With r²SCAN, we obtain for an ordered Mg0.2Cd0.4Zn0.4Te(010) slab (Imm2, #44) (8.9 Å thick layer) an ionization energy of 5.6 eV.

With GGA-PBE, we obtain for the (100) surface of In2GaP2As (Imm2) (8.3 Å film) an ionization energy of 5.2 eV.

With r²SCAN, we obtain for the (100) surface of In4GaP5 (Imm2) (8.2 Å film) an ionization energy of 5.5 eV.

Calculations on an O5 Ta2(010) slab (Cmmm, #65) (13.1 Å thick layer) with HSE06@PBE yield an ionization energy of 6.8 eV.

With RPBE, we obtain for a Ga2 Te3(11-20) slab (R-3m, #166) (8.1 Å thick layer) an ionization energy of 4.8 eV.

With r2SCAN+SOC, we obtain for an Ag2 S1(100) slab (P4_32_12, #96) (4.5 Å thick layer) an ionization energy of 5.1 eV.

Calculations on an ordered Mg0.25Hg0.25Zn0.5S(11-20) slab (P3m1, #156) (7.8 Å thick layer) with GGA-PBEsol yield an ionization energy of 6.1 eV.

With GGA-PBEsol, we obtain for a C1 Cr1 S1(100) slab (Pmn2_1, #31) (4.3 Å thick layer) (remark: doubtful: the cell's symmetry or starting geometry may have kept it from a lower structure) an ionization energy of 4.6 eV.

Calculations on a Li1 Sc1 Te2(11-20) slab (R3m, #160) (6.9 Å thick layer) with GGA-PBE yield an ionization energy of 5.2 eV.

With PBE+D3(BJ), we obtain for the (11-20) surface of Cs2O (R-3m) (8.5 Å film) an ionization energy of 2.0 eV.

Calculations on an O2 Sn1(010) slab (Pbca, #61) (14.5 Å thick layer) with r²SCAN yield an ionization energy of 8.5 eV. As measured, O2 Sn1 (P42/mnm) has an ionisation energy of 8.6 eV.

With GGA-PBEsol, we obtain for an Au1 Ga1 Se1 Te1(11-20) slab (R3m, #160) (6.4 Å thick layer) an ionization energy of 5.0 eV.

With PBE0@PBE, we obtain for an ordered Ga0.5Al0.5P0.5Sb0.5(11-20) slab (R3m, #160) (4.1 Å thick layer) an ionization energy of 6.1 eV.

With HSE06@PBE, we obtain for a Ga1 In1 Te5(100) slab (I-4, #82) (15.9 Å thick layer) an ionization energy of 5.8 eV.

With rSCAN, we obtain for a neutral vacant Te site (site 5 of 6) in a sheet of Bi3 Sb1 Te6 (20 atoms per supercell) (remark: doubtful) an ionization energy of 4.9 eV.

Calculations on an atomically thin sheet of ordered Sn0.5Ge0.5S2 (I4_1/a, #88) (3-layer stack) with PBE+D3(BJ) yield an ionization energy of 5.8 eV.

With r2SCAN+D3(BJ), we obtain for a neutral vacant S site (site 1 of 3) in a sheet of ordered GaSe0.625S0.375 (32 atoms per supercell) an ionization energy of 5.8 eV.

With r²SCAN, we obtain for the (0001) surface of α-quartz GeO2 (P3221) (11.3 Å film) an ionization energy of 8.6 eV.

Calculations on an O4 Ta1 Y1(100) slab (I-4m2, #119) (4.0 Å thick layer) with revPBE yield an ionization energy of 6.6 eV.

Calculations on an atomically thin sheet of Bi1 S3 Sb1 (R3m, #160) (3-layer stack) with HSE06@PBE (remark: doubtful) yield an ionization energy of 6.0 eV.

With GGA-PBE, we obtain for an ordered Hf0.2Zr0.8O2(100) slab (I4/m, #87) (8.0 Å thick layer) an ionization energy of 4.1 eV.

Calculations on a Bi1 Sb1(11-20) slab (R3m, #160) (6.7 Å thick layer) with rSCAN yield an ionization energy of 4.6 eV.

Calculations on a Cl1 H1 Li2(10-10) slab (R-3m, #166) (5.8 Å thick layer) with GGA-PBEsol yield an ionization energy of 5.5 eV.

Calculations on the (11-20) surface of Al3NP2 (P3m1) (5.4 Å film) with GGA-PBEsol yield an ionization energy of 5.4 eV.

Calculations on a beta-TeO3(11-20) slab (12.6 Å thick layer) with GGA-PBE yield an ionization energy of 8.6 eV.

Calculations on a S2 Sn1(001) slab (Fd-3m, #227) (5.2 Å thick layer) with PBE+D3 yield an ionization energy of 5.9 eV. Experimentally, S2 Sn1 (2H polytype, hexagonal layered, P-3m1) has an ionisation energy of 6.44 eV (single crystal, (001) face, 300 K, XPS valence band and secondary electron cut-off).

With HSE, we obtain for a sheet of MoSeTe (Cm) (3 layers) (remark: doubtful) an ionization energy of 4.6 eV.

Calculations on an Al1 Ga1 O3(0001) slab (R-3, #148) (17.7 Å thick layer) with GGA-PBEsol yield an ionization energy of 6.7 eV.

Calculations on an atomically thin sheet of ordered In0.5Ga0.5S0.5Se0.5 with GGA-PBE (remark: doubtful) yield an ionization energy of 6.0 eV.

With LDA, we obtain for a K2NiF4-type Ba2SnO4(001) slab (13.2 Å thick layer) an ionization energy of 4.1 eV.

With PW91, we obtain for an ordered Cd0.5Zn0.5Te(11-20) slab (R3m, #160) (4.5 Å thick layer) an ionization energy of 5.5 eV.

Calculations on the (11-20) surface of AsP (R3m) (9.1 Å film) with LDA yield an ionization energy of 5.2 eV.